Calculated properties

MnFeGe2 (manganese iron germanide) (space group #44) by r2SCAN → magnetic moment 0.00 μB per atom
intermetallic CrRu4Ga2Al (space group #123) by r2SCAN (remark: the magnetic order is undecided) → largest atomic moment 2.15 μB, magnetisation 0.12 T, size of the spin polarisation at Fermi level 55 %, lead of parallel spins over the best other order 1 meV per magnetic atom
Ba6Si2OS (space group R-3) by HSE06 → calculated band gap 1.05 eV
Co6NiPd (space group Fm-3m) by r2SCAN → volume 11.4 Å³ per atom
ErY3Cu4Ge4 (erbium yttrium copper germanide) (space group #164) by r²SCAN+rVV10 → volume 18.9 Å³ per atom
ScCrS3 (scandium chromium sulfide) (space group #182) by r2SCAN → volume 19.2 Å³ per atom
Ca2LaGaS5 (calcium lanthanum gallium sulfide) (space group #36) by r2SCAN → formation energy -1.99 eV per atom
intermetallic ScTi3Pd12 (space group #229) by r2SCAN → volume 14.9 Å³ per atom
CrTa2S2 (chromium tantalum sulfide) (space group #139) by r2SCAN → magnetic moment 0.00 μB per atom
MgMn2Zn (space group Fm-3m), (311) surface by r2SCAN → surface energy 1.30 J/m²
intermetallic YCo3Al2 (space group #191), double counting: fixed, bands: r2scan, kelvin: 600 by r²SCAN+DMFT at 600 K with a fixed double counting, paramagnetic → paramagnet's gap by DMFT 0.0 eV, mass enhancement by DMFT 1.50, electronic heat capacity coefficient γ by DMFT, per formula unit 22.1 mJ/(mol K²), paramagnet's largest lasting local moment along one axis by DMFT 0.30 μB, largest instantaneous local moment along one axis by DMFT 1.37 μB
intermetallic Co2Pd3CuZn6(01-14) surface (space group #164) by PBEsol → surface energy 1.54 J/m²
FeMoO3 (iron molybdenum oxide) (space group #2) by r²SCAN+U → bulk modulus 153 GPa
FeGe2 (iron germanide) (space group #225) by r2SCAN → bulk modulus 82 GPa
HoCdMnScO6 (space group Pc) by r²SCAN+U (remark: 4f moments left out) → magnetic moment 0.00 μB per atom
V2O5 (vanadium oxide) (space group #8) by r²SCAN+rVV10 → volume 12.6 Å³ per atom; vs experiment: V2O5 (Pmmn): volume = 12.80 Å³/atom (292 K, diffraction)
intermetallic TiV2Co9 (space group #164) by r2SCAN → density 8.49 g/cm³, energy above competing phases 41 meV/atom, cohesive energy 4.79 eV/atom, states at Fermi level 0.78 per eV per atom
TiGeNbTe4 (space group #2) by r²SCAN+rVV10 → largest atomic moment 0.29 μB, magnetisation 0.00 T, size of the spin polarisation at Fermi level 0.00 %, lead of parallel spins over the best other order -5 meV per magnetic atom
Ir2FeGa (space group P4/mcc) by r2SCAN → shear modulus 81 GPa, Young's modulus 220 GPa
Bi2InTe3 (bismuth indium telluride) (space group #156) by r²SCAN+rVV10 → density 7.32 g/cm³, energy above competing phases 18 meV/atom, cohesive energy 2.82 eV/atom, states at Fermi level 0.20 per eV per atom
Co8Ge (cobalt germanide) (space group #139) by r2SCAN → density 9.00 g/cm³, energy above competing phases 48 meV/atom, cohesive energy 4.61 eV/atom, states at Fermi level 0.63 per eV per atom
Ta2Bi2O (tantalum bismuth oxide) (space group #129) by r²SCAN+rVV10 → magnetic moment 0.00 μB per atom
Bi6IrO12 (bismuth iridium oxide) (space group #2) by r2SCAN → calculated band gap 0.69 eV
Pd3Ge2O5 (space group C2/m) by r2SCAN (remark: the magnetic order is undecided) → largest atomic moment 0.40 μB, magnetisation 0.08 T, size of the spin polarisation at Fermi level 39 %, lead of parallel spins over the best other order 0.0 meV per magnetic atom
LiZn2ScS4 (lithium zinc scandium sulfide) (space group #31), (120) slab by r²SCAN+rVV10 → surface energy 0.58 J/m²
Ag2ReCl6 (silver rhenium chloride) (space group #148) by r²SCAN+rVV10 → shear modulus 8 GPa, Young's modulus 23 GPa
intermetallic Co6PtAl (space group #166) by r2SCAN → volume 12.1 Å³ per atom
Cu3PdSbSe5 (space group #156) by r²SCAN+rVV10 → formation energy -0.16 eV per atom
intermetallic NdBi2 (space group #64) by r²SCAN+rVV10 (remark: 4f moments left out) → magnetic moment 0.00 μB per atom
ScTi3O6 (scandium titanium oxide) (space group #1) by r²SCAN+U → magnetic moment 0.00 μB per atom
Cs3C2Br (space group #8) by diffusion Monte Carlo on cohesion (with LDA's fixed nodes, against r²SCAN) → correction by diffusion Monte Carlo to the cohesive energy 0.07 eV per atom
Ca3CSe (space group #156) by r2SCAN → formation energy -0.92 eV per atom